Simulation summary

DFT-r2SCAN run on Ta3HfC4 (space group C2/m, No. 12), (100) in-plane biaxial strain of -1% finished: cell parameter a = 10.63 angstrom, b-axis lattice constant = 3.153 angstrom, c = 5.457 angstrom, ρ = 14.18 g/cm^3, mean distance to the closest neighbouring atom = 2.228 angstrom, minimum first-shell distance around Ta = 2.218 angstrom
SevenNet-0 (machine-learned potential) run on Ag2Cl3 (space group R-3c, No. 167) finished: heat of formation = -0.49 eV per atom
PET-OMat-S (machine-learned potential) run on GaFe3N (space group Pm-3m, No. 221) finished: mean atomic volume = 10.3 Å^3/atom
DFT-PBE run on Co (space group Fm-3m, No. 225) finished: elastic stiffness constant C12 = 171.1 GPa, elastic stiffness constant C44 = 143.1 GPa, largest local magnetic moment (spin contribution) = 1.680 μB, transverse sound velocity vt of the polycrystalline aggregate = 3.357 km/s, Debye temperature (elastic) = 503.2 K; vs observed: C12 = 160 GPa (298 K), C44 = 92 GPa (298 K), Debye temperature = 410 K (cubic); Co (P63/mmc): transverse speed of sound = 3.1 km/s (293 K); Co (cubic close-packed (fcc), nanocrystalline, Fm-3m): ordered moment = 1.8 μB (film, 21.6 nm, for Co, 300 K, SQUID magnetometry)
r2SCAN+D3(BJ) run on wurtzite CuCl, ε_[1-100] = +1.6%, uniaxial finished: hole conductivity effective mass (directional harmonic mean) = 1.142 mₑ, strain-induced change in total energy = 0.375 meV/atom, uniaxial stress (tension positive) = 0.390 GPa; vs observed: unstrained CuCl (F-43m): hole mass = 2 m_e (experimental value from a literature table)
DFT-PBEsol run on WS2, free-standing 2D crystal, +1.5% uniaxial strain along the shortest lattice vector finished: near-Fermi-level density of states (DOS, window half-width ≈ 0.2 eV) = 0.252 states/eV per atom, strain-induced change in total energy = 2.246 meV/atom, σ2D (uniaxial, tensile positive) = 1.621 N/m
PET-OMat-S (machine-learned potential) run on Ba2BiTaO6 (space group P4/mmm) finished: mean atomic volume = 16.3 Å^3/atom
DFT-PBEsol run on LaMn2Li3 (space group P6/mmm), +2.4% uniaxial strain along [1-100] finished: near-Fermi-level density of states (DOS, window half-width ≈ 0.4 eV) = 0.810 states/eV per atom, largest local magnetic moment (spin contribution) = 3.360 μB, strain-induced change in total energy = 1.505 meV/atom, uniaxial stress (tension positive) = 0.885 GPa
HSE06@PBE run on GaInO3 (space group C2/m, No. 12) finished: theoretical energy band gap = 3.03 eV; vs observed: band gap = 3.3 eV (β-Ga2O3 type, approximate)
PET-OMat-S (machine-learned potential) run on NiCoFe2 (space group P-6m2, No. 187), +2% biaxial (11-20) strain at constant perpendicular cell length finished: strain-induced change in total energy = 7.383 meV/atom, mean in-plane stress σ∥ (positive = tensile) = 3.921 GPa
PET-OMat-S (machine-learned potential) run on Ta2GaScO8 (space group Imm2, No. 44) finished: mean atomic volume = 11.7 Å^3/atom
DFT (LDA) run on Al4Se3S (space group P3m1, No. 156), (0001) in-plane biaxial strain of +1.5% finished: theoretical minimum vertical band gap = 1.595 eV